Computed values

crystal  space group  system  method  remark  result  expt.
ordered In0.5Ga0.5N  P-4m2, No. 115  -  GGA-PBE  -  computed widest gap near the Fermi level 0.201 eV; computed gap between filled and empty levels 0.201 eV  In0.5Ga0.5N (alloy, wurtzite, P63mc): band gap = 1.75 eV (film, 295 K, optical absorption)
InAl2As2P  P3m1  neutral In-on-P antisite, 54-atom cell  r²SCANh  doubtful  computed widest gap near the Fermi level 0.719 eV; computed gap between filled and empty levels 0.719 eV; net spin moment of the cell 2 μB  -
ordered Sc0.25Al0.75N  Pm-3m, No. 221  S_{N} center (next to 6 Al), 1 in 16  GGA-PBEsol  -  computed widest gap near the Fermi level 1.786 eV; computed gap between filled and empty levels 0.000 eV  -
beta-SiC  -  Sb_{Si} center, 1 in 16  GGA-PBEsol  -  computed widest gap near the Fermi level 1.262 eV; computed gap between filled and empty levels 0.000 eV  undoped SiC (3C, F-43m): band gap = 2.2 eV (298 K)
ScGe2SbTe5  P3m1, No. 156  Va_{Ge}× center (site 2 of 2), 36-atom cell  DFT-LDA  -  computed widest gap near the Fermi level 0.495 eV; computed gap between filled and empty levels 0.000 eV  -
ordered Hf0.75Zr0.25S2  P-3m1, No. 164  H_{i}× center, 36-atom cell  HSE  doubtful: the moment doesn't fit the electron count, so bands are partly filled on this k-mesh  computed widest gap near the Fermi level 1.345 eV; computed gap between filled and empty levels 0.000 eV; net spin moment of the cell 0.500 μB; largest spin moment on one atom 0.143 μB  -
chalcopyrite MgSiN2  -  Sb_{Mg} center, 1 in 10  MS2  -  computed widest gap near the Fermi level 1.643 eV; computed gap between filled and empty levels 0.000 eV  undoped MgSiN2 (Pna21): band gap = 5.6 eV (X-ray emission and absorption)
InAlN2  I-42d  neutral Al-on-In antisite, 32-atom cell  HSE06@PBE  -  computed widest gap near the Fermi level 2.640 eV; computed gap between filled and empty levels 2.640 eV  Al0.5In0.5N (alloy, wurtzite, P63mc): optical gap = 2.56 eV (film, sputtered on sapphire, degenerate n-type 10^20-10^21 cm-3, Burstein-Moss shifted)
MoSeTe  P-6m2, No. 187  W_{Mo} center (next to 6 Se), 1 in 8  SCAN  -  computed widest gap near the Fermi level 0.577 eV; computed gap between filled and empty levels 0.577 eV  -
Mo4S6TeSe  Cm, No. 8  Va_{Mo}× center (site 4 of 4), 24-atom cell  HSE  -  computed widest gap near the Fermi level 0.317 eV; computed gap between filled and empty levels 0.317 eV  -
Li2O  Fm-3m, No. 225  -  PBEsol+D3(BJ)  -  computed widest gap near the Fermi level 4.967 eV; computed gap between filled and empty levels 4.967 eV  band gap = 8.0 eV (single crystal)
NaLiTaNbO6  R3, No. 146  Va_{Li}× center, 40-atom cell  HSEsol  -  computed widest gap near the Fermi level 5.543 eV; computed gap between filled and empty levels 0.000 eV; net spin moment of the cell 1 μB; largest spin moment on one atom 0.112 μB  -
ZnSiN2  R3m  neutral N vacancy (next to 3 Si and 1 Zn), under -1.2% of biaxial strain in the (0001) plane (on the ordered crystal's own axes), 28-atom cell  PBEsol0  doubtful  computed widest gap near the Fermi level 0.645 eV  -
galena (PbS)  -  Va_{Pb}× center, 32-atom cell  optB86b-vdW  -  computed widest gap near the Fermi level 0.456 eV; computed gap between filled and empty levels 0.000 eV  undoped PbS (Fm-3m): band gap = 0.4 eV (bulk)
NaAgSe  P4/nmm  neutral Ag-on-Na antisite, 24-atom cell  HSE  -  computed widest gap near the Fermi level 0.765 eV; computed gap between filled and empty levels 0.765 eV  -
t-ZrO2  -  O_{i}× center, 24-atom cell  HSE06@PBE  -  computed widest gap near the Fermi level 5.410 eV; computed gap between filled and empty levels 5.410 eV  undoped ZrO2 (tetragonal, P42/nmc): band gap = 5.8 eV
SnO2  -  In_{Sn} center in a sheet, 14.3% In  HSE  -  computed widest gap near the Fermi level 3.534 eV; computed gap between filled and empty levels 0.000 eV; net spin moment of the cell 1 μB; largest spin moment on one atom 0.146 μB  -
Sn3SSe5  -  Va_{Sn}× center (next to 6 Se) in a sheet, 27-atom cell  GGA-PBEsol  -  computed widest gap near the Fermi level 0.730 eV; computed gap between filled and empty levels 0.000 eV  -
α-quartz SiO2  P3221, No. 154  B_{Si} center, 16.7% B  HSE  -  computed widest gap near the Fermi level 6.202 eV; computed gap between filled and empty levels 0.939 eV; net spin moment of the cell 1 μB; largest spin moment on one atom 0.278 μB  undoped SiO2 (quartz, P3121): band gap = 9.0 eV (approximate)
Cd4SSe2Te  Pm, No. 6  under -1% of biaxial strain in the (001) plane (on the ordered crystal's own axes)  HSE06@PBE  -  computed widest gap near the Fermi level 1.010 eV; computed gap between filled and empty levels 1.010 eV  -
ordered In0.25Ga0.75Se  P3m1, No. 156  -  PBE+D3(BJ)  -  computed widest gap near the Fermi level 0.559 eV; computed gap between filled and empty levels 0.559 eV  -
ordered Al0.25In0.75N  P-43m, No. 215  Fe_{Al} center, 1 in 4  HSE  -  computed widest gap near the Fermi level 1.251 eV; computed gap between filled and empty levels 1.251 eV; net spin moment of the cell 5 μB; largest spin moment on one atom 4.012 μB  -
Cu2GaAlO4  P-3m1, No. 164  Va_{O}× center (next to 1 Cu and 3 Ga), 32-atom cell  HSEsol  -  computed widest gap near the Fermi level 2.677 eV; computed gap between filled and empty levels 2.677 eV  undoped CuAl0.5Ga0.5O2 (alloy, R-3m): band gap = 2.84 eV (optical absorption)
GeBi2Te4  R-3m  neutral Te vacancy (3-fold site), 28-atom cell  HSE06@PBE  -  computed widest gap near the Fermi level 0.648 eV; computed gap between filled and empty levels 0.648 eV  undoped GeBi2Te4 (R-3m): band gap = 0.18 eV
tellurantimony (Sb2Te3)  -  Se_{Te} center (3-fold site), 1 in 21  HSE  -  computed widest gap near the Fermi level 0.554 eV; computed gap between filled and empty levels 0.554 eV  undoped Sb2Te3 (tetradymite, R-3m): band gap = 0.3 eV (298 K)
ordered Mg0.25Zn0.75O  Pm, No. 6  -  PBE0@PBE  -  computed widest gap near the Fermi level 3.863 eV; computed gap between filled and empty levels 3.863 eV  Mg0.25Zn0.75O (alloy, P63mc): band gap = 3.83 eV (film, optical absorption)
Na2PdC2  P-3m1, No. 164  Pd_{Na}× center, under -2% of biaxial strain in the (0001) plane (on the ordered crystal's own axes), 30-atom cell  PBE0  doubtful  computed widest gap near the Fermi level 1.151 eV; net spin moment of the cell 1 μB  undoped Na2PdC2 (P-3m1): smallest direct gap = 2.09 eV (powder, diffuse reflectance)
InGaAlN3  P3m1, No. 156  under -1.5% of biaxial strain in the (0001) plane (on the ordered crystal's own axes)  HSE06@PBE  -  computed widest gap near the Fermi level 1.804 eV; computed gap between filled and empty levels 1.804 eV  -
ordered Sn0.0625Si0.4375Ge0.5  I-4m2, No. 119  Sn_{Ge}× center (next to 3 Si and 1 Sn), 32-atom cell  GGA-PBE  -  computed widest gap near the Fermi level 0.241 eV; computed gap between filled and empty levels 0.241 eV  -
ZnTiO3  P-1, No. 2  -  GGA-PBE  -  computed widest gap near the Fermi level 3.093 eV; computed gap between filled and empty levels 3.093 eV  ZnTiO3 (R-3): band gap = 3.1 eV
YSc2AlN4  P2, No. 3  -  HSEsol  -  computed widest gap near the Fermi level 1.663 eV; computed gap between filled and empty levels 1.663 eV  -
TiGeO4  I41/a, No. 88  -  HSE  -  computed widest gap near the Fermi level 4.327 eV; computed gap between filled and empty levels 4.327 eV  -